Calculated properties

## ordered TaMoS3.5Te0.5 (Cm), As_{S} (site 1 of 7), x_As = 14.3%
PBE+D3(BJ) results
near-Fermi-level density of states (DOS, window half-width ≈ 0.4 eV): 0.489 states/eV per atom

## ordered Hf0.5Zr0.5Se2 (R-3m), (11-20) slab, thickness t = 7.4 Å
r2SCAN meta-GGA results
remark: doubtful: it includes the strain energy of another functional's geometry
surface energy γ: 0.26 J/m^2

## ordered Hf0.5Ti0.5Te2 (P-3m1), neutral H_{i}, 24-atom supercell, elemental reference states
MACE-MPA-0 (machine-learned potential) results
remark: doubtful: it includes the strain energy of another functional's geometry
E_form: 0.24 eV

## In2GaSe3 (P1)
PBE+D3(BJ) results
V/N: 27.6 A^3/atom

## Li2GeO3 (Cmc21), (100) surface, 9.6 Å film
HSE06@PBE results
calculated energy band gap: 5.57 eV
observed: bulk Li2GeO3 (Cmc21): optical gap = 6.0 eV

## Hf2NbMoN4 (P-6m2), neutral N vacancy (next to 3 Hf and 3 Nb), 32-atom cell
DFT (PBEsol) results
average nearest-neighbor outward relaxation at the defect site: 0.004 Å
displacement d_max of the most displaced host atom: 0.044 Å

## Mg6SiSn2 (Immm)
TPSS results
V/N: 24.6 A^3/atom

## LuTaO4 (I41/amd)
DFT (PBEsol) results
harmonic mean of the directional hole effective masses: 1.544 mₑ

## MgCuO2 (I41/amd), (001) slab, thickness t = 9.1 Å
DFT-LDA results
mean nearest-neighbour distance: 2.001 Å
distance between the top and bottom atomic planes of the slab: 6.897 Å
shortest interatomic distance d_min: 2.000 Å

## W2SSe3 (P3m1), neutral W vacancy (next to 3 S and 3 Se), 24-atom cell, from the pure elements
MACE-MPA-0+D3(BJ) (machine-learned potential) results
E_form: 3.60 eV

## LaTe3, Se_{Te} (5-fold site) in a sheet, 1 of 24 replaced
DFT (PBE) results
WF: 5.04 eV

## galena (PbS) (Fm-3m), neutral S vacancy, 32-atom cell, Pb-rich
DFT (PBE) results
remark: doubtful
E_form: 0.95 eV

## TaWMoN3 (R3), Nb_{W}, (0001)-oriented, in-plane biaxial strain of +0.75%, 1 of 4 sites doped
DFT (PBEsol) results
near-Fermi-level density of states (DOS, window half-width ≈ 0.4 eV): 0.464 states/eV per atom

## BiSbI6 (R3), two-dimensional structure, 2-layer
PBE+D3(BJ) results
energy of cleavage: 0.22 J/m^2

## Zr3Ta2C5 (C2/m), neutral Zr vacancy (site 2 of 2), 30-atom cell
r2SCAN+SOC results
near-Fermi-level density of states (DOS, window half-width ≈ 0.4 eV): 0.181 states/eV per atom

## TiS2 (P-3m1), two-dimensional structure, 5-layer
DFT-LDA results
WF: 5.93 eV

## TiBr3 (P-1), two-dimensional structure, 2-layer
PBE+D3(BJ) results
magnetic moment per atom: 0.25 μ_B/atom

## ZrNbN2 (P-6m2), (11-20) slab, thickness t = 7.7 Å
DFT (PBE) results
surface energy γ: 2.33 J/m^2

## ordered Ge0.75Si0.25O2 (P2/m), neutral V_{O} (site 4 of 4), 48-atom supercell, elemental reference states
r2SCAN meta-GGA results
E_form: 4.95 eV

## RhCuAl4 (I422), Cd_{Al}, 1 of 16 replaced
PET-MAD-S 1.6 (machine-learned potential) results
substitution energy: 0.71 eV

## In3P2As (P3m1), (11-20) surface, 4.2 Å film
PBE+D3 results
calculated energy band gap: 1.69 eV

## hexagonal-diamond Ge (P63/mmc), (11-20) surface, 4.0 Å film, hydrogen-capped
DFT (PBEsol) results
CBM depth below vacuum: 2.71 eV

## WO2 (P63/mmc), two-dimensional structure, 3-layer
DFT (PBE) results
CBM depth below vacuum: 5.08 eV

## Cu, slab model of the (001) surface, ca. 11 Å thick, outermost copper exchanged for platinum
DFT (PBEsol) results
remark: doubtful
near-Fermi-level density of states (DOS, window half-width ≈ 0.2 eV): 0.638 states/eV per atom